Simulation summary

Ni14TiSi (P4/mmm) by r2SCAN -> V/N 11 Å³/atom
Na2Se2 (P63/mmc) by r²SCAN+rVV10 -> V/N 25 Å³/atom
Hf3ScN4 (Pm-3m) by r2SCAN -> V/N 11 Å³/atom
AlZn2Ag3 (P21/m) by r2SCAN -> V/N 16 Å³/atom
Zn2OH(OH) (Pmn21) by r2SCAN -> V/N 11 Å³/atom
Zn2MgRb2Si2H10 (P-1) by r²SCANh -> V/N 16 Å³/atom
In3Ni8MgN2 (P2/m) by revTPSS -> V/N 12 Å³/atom
CuBSe2 (P21/c) by HSE06+D3 -> V/N 18 Å³/atom
Al14Ni7Fe6 (R-3) by r2SCAN -> V/N 12 Å³/atom
Mo3O4 (I41/amd) by r²SCAN+U -> V/N 13 Å³/atom
ordered Hg0.8Cd0.2Se (I-4m2) by r²SCAN+rVV10 -> V/N 29 Å³/atom
K2Zn3H8 (Pc) by r2SCAN -> V/N 15 Å³/atom
In18TlSb5S36 (Pm) by HSEsol -> V/N 23 Å³/atom
Zn5ReHf6 (Cmmm) by PBEsol -> V/N 17 Å³/atom
CaCO3·H2O (Cmcm) by r²SCAN+rVV10 -> V/N 10 Å³/atom
layered LiCrO2 (R-3m) by r²SCAN+U -> V/N 9 Å³/atom; vs experiment: volume 8.76 Å³/atom (diffraction)
Zr2TiN (Immm) by r2SCAN -> V/N 17 Å³/atom
CoRh2Sb (I4/mmm) by r2SCAN -> V/N 15 Å³/atom
CdTe (Pm-3n) by r²SCAN+rVV10 -> V/N 43 Å³/atom; vs experiment: CdTe (F-43m): volume 34.01 Å³/atom (diffraction)
Os3CoY2Si4 (P42/mcm) by r2SCAN -> V/N 16 Å³/atom
ordered Mg0.75Cd0.25S (Pmn21) by r²SCAN+rVV10 -> V/N 23 Å³/atom
W16Nb4Ta14CsS4 (P4/mmm) by r2SCAN -> V/N 18 Å³/atom
GaCu2BS4 (I-4) by r²SCANh -> V/N 16 Å³/atom
RhCoBeO4 (P4122) by r2SCAN -> V/N 9 Å³/atom